trigonal GeSi3 [P3m1], (10-10) in-plane biaxial strain of +2% | PET-OMat-S (machine-learned potential) | volume per atom 21.8 A^3/atom
α-pentatantalum trisilicide [I4/mcm], (001) in-plane biaxial strain of +1.6% | r2SCAN | strain along the (001) plane normal -1.118 %
trigonal PbZnI4 [P3m1], (0001) in-plane biaxial strain of +2.4% | GLLB-SC | hole effective mass m_h* harmonically averaged over directions 0.699 m_e
B20 ruthenium monosilicide | PET-OMAD-S (machine-learned potential) | bulk modulus 203 GPa
rhombohedral SiGe [R-3m] | LDA | lattice constant a 3.901 Å | c-axis lattice parameter 19.07 Å | volumetric mass density 3.993 g cm⁻³ | nearest-neighbor distance averaged over all atoms 2.360 Å | minimum distance from Si to any other atom 2.332 Å
2H-gallium arsenide | PBEsol | volume per atom 22.7 A^3/atom [experiment: GaAs (F-43m): volume 22.59 Å³/atom (diffraction)]
tetragonal B2Te5 [I4/m] | r2SCAN | computed E_gap 0.99 eV
trigonal In2HfMnSi2 [P-3m1] | SevenNet-0 (machine-learned potential) | C11 119.0 GPa | C12 92.83 GPa | C13 57.19 GPa | C33 125.3 GPa | C44 3.01 GPa
orthorhombic MoZr2TiSi8 [Amm2] | PBEsol | enthalpy of formation -0.58 eV per atom
beta-germanium nitride [P63/m], (0001) in-plane biaxial strain of +2.4% | HSE06 | computed E_gap 2.90 eV
cadmium iodide (CdI2), sheet | HSE06 | valence band maximum below the vacuum level 7.15 eV
tetragonal HfZr2TiO8 [I-42m], ε_[100] = -3%, uniaxial | r2SCAN | c-axis lattice parameter 10.49 Å | volumetric mass density 6.850 g cm⁻³ | nearest-neighbor distance averaged over all atoms 1.968 Å | min. Zr–1NN distance 2.035 Å | longest Zr bond length in the first coordination shell 2.052 Å | strain averaged over the two transverse directions 0.933 %
tetragonal SrZnRuO4 [I4mm] | r2SCAN | computed E_gap 0.00 eV
monoclinic PbGeSb2TeSe4 [Cm] | revTPSS (remark: doubtful: it includes the strain energy of another functional's geometry) | enthalpy of formation -0.25 eV per atom
rhombohedral Bi2FeAlO6 [R3] | PBEsol (remark: not the ground state; doubtful) | electron effective mass 4.87 m_e
orthorhombic MgPbSn [Fmmm] | LDA | enthalpy of formation -0.05 eV per atom
CdO [Fm-3m] | PBE+D3(BJ) | volume per atom 13.1 A^3/atom [experiment: volume 12.95 Å³/atom (diffraction)]
orthorhombic V5CrO9F3 [Amm2] | PBE+U | volume per atom 11.1 A^3/atom
tetragonal HfNbO4 [P-4m2], (001) in-plane biaxial strain of -2% | rev-vdW-DF2 | computed E_gap 0.00 eV
tetragonal lanthanum fluorosulfide (LaSF) [P4/nmm] | PBE+D3 | average electronic part of the relative permittivity 5.686
h-ScN [P63/mmc] | B3LYP | computed minimum vertical band gap 2.675 eV [experiment: ScN (rock-salt, Fm-3m): smallest direct gap 2.1 eV]
tetragonal Pb2FeNbO6 [P4/mmm], (100) in-plane biaxial strain of +1.5% | LDA (VWN) | magnetic moment per atom 0.34 μB/atom
MgGeN2 [P3m1], +1.6% uniaxial strain along [0001] | PBE (remark: doubtful) | min. Ge–1NN distance 1.791 Å | longest Ge bond length in the first coordination shell 1.791 Å
orthorhombic CFTS (Cu2FeSnS4) [Fmm2], (001) in-plane biaxial strain of -1.5% | SevenNet-l3i5 (machine-learned potential) | E_strain 1.799 meV per atom | mean in-plane stress σ_∥ (positive = tensile) -0.969 GPa